Computed values

Crystal & Space group & experiment & Method & Unit-cell parameter a [Å] & Lattice parameter b [Å] & Length of lattice vector c [Å] \\
\hline
cubanite (Fe2CuS3) & Pnma & a = 6.234, b = 11.12, c = 6.468 Å (X-ray focusing powder camera, on the paper's own axes) & BEEF-vdW & 6.291 & 11.111 & 6.460 \\